formula & space group & case & measured & method & remark & result \\
\hline
beta-NaN$_3$ & - & - & - & SevenNet-l3i5+D3(BJ) (machine-learned potential) & - & C$_{44}$ 2.75 GPa; isotropic Poisson ratio (VRH) 0.396; polycrystalline longitudinal elastic wave velocity v$_l$ 4.730 km/s; isotropic aggregate V$_S$ 1.965 km/s; θ$_D$^el 271.6 K \\
antifluorite Li$_2$O & - & 4 GPa & Li2O (Fm-3m) at ambient pressure: band gap 8.0 eV (single crystal) & HSE06 & - & calculated bandgap 6.70 eV \\
Cs$_2$AgYBr$_6$ & Fm$\bar{3}$m & - & - & HSE06@PBE & - & calculated bandgap 4.55 eV \\
ScCu2Ga & Fm-3m & on the lattice of ScNi2Ga & - & SCAN & - & calculated bandgap 0.00 eV \\
CuAu-ordered In$_{0.5}$Ga$_{0.5}$P & - & - & - & PBEsol & - & K$_0$ 75 GPa \\
L12 ScAl$_3$ & - & under biaxial strain of -4.5% in the (110) plane, other dimensions fixed & - & r2SCAN & - & density of states N(E) averaged over approximately E$_F$ ± 0.2 eV 0.281 states/eV per atom; average v$_F$ 7.995 10⁵ m/s; isotropically averaged Drude plasma energy 6.116 eV; direction-averaged ρλ 12.39 10⁻¹⁶ Ω m²; strain energy 58.54 meV atom⁻¹; direction-averaged in-plane stress σ$_{ip}$ (positive for tension) -13.62 GPa \\
NbSiAs & P4/nmm & - & resistivity 410 μΩ cm (300 K) & PBEsol & doubtful & bulk resistivity at room temperature 38.9 uOhm cm \\
HfZrN2 & P4/mmm & on the lattice of HfZrC2 & - & PBE & - & calculated bandgap 0.00 eV \\